{"compound": "monoclinic CaNi(SO4)2", "space_group": "#12", "method": "r2SCAN+U", "volume per atom [A^3/atom]": 12.1}
{"compound": "afwillite (Ca3Si2O6(OH)2·2H2O)", "expt.": "volume = 10.23 Å³/atom (diffraction)", "method": "r2SCAN+rVV10", "volume per atom [A^3/atom]": 10.0}
{"compound": "hexagonal Ba4Al5", "space_group": "#194", "expt.": "density = 3.88 g/cm³ (single crystal, measured density)", "method": "r2SCAN meta-GGA", "D_calc [g cm⁻³]": 3.94, "energy above the convex hull of competing phases [meV per atom]": -14, "cohesive energy (E_coh) [eV/atom]": 3.20, "total DOS at the Fermi energy [per eV per atom]": 0.40}
{"compound": "orthorhombic La3Ni3Ga", "space_group": "#63", "method": "r2SCAN meta-GGA", "G [GPa]": 9, "modulus of elasticity [GPa]": 27}
{"compound": "Co3Pd5", "space_group": "Cmmm", "method": "r2SCAN+rVV10", "largest site-resolved magnetic moment [μB]": 2.20, "saturation magnetization [T]": 0.83, "magnitude of the spin polarization at the Fermi level [%]": 61, "E(lowest non-FM order) − E(FM) [meV per magnetic atom]": 48}
{"compound": "Mn5Si", "space_group": "C2/m", "method": "r2SCAN meta-GGA", "D_calc [g cm⁻³]": 6.69, "energy above the convex hull of competing phases [meV per atom]": 59, "cohesive energy (E_coh) [eV/atom]": 3.60, "total DOS at the Fermi energy [per eV per atom]": 0.53}
{"compound": "monoclinic K2SnSe2", "space_group": "#14", "system": "Ag_Sn", "method": "r2SCAN+rVV10, against HSE06's band edges", "acceptor ionization energy [eV]": 0.77, "depth of the defect's deepest level from the nearer band edge [eV]": 0.77}
{"compound": "NiSbO4", "space_group": "I41md", "method": "r2SCAN meta-GGA", "formation enthalpy [eV/atom]": -1.33}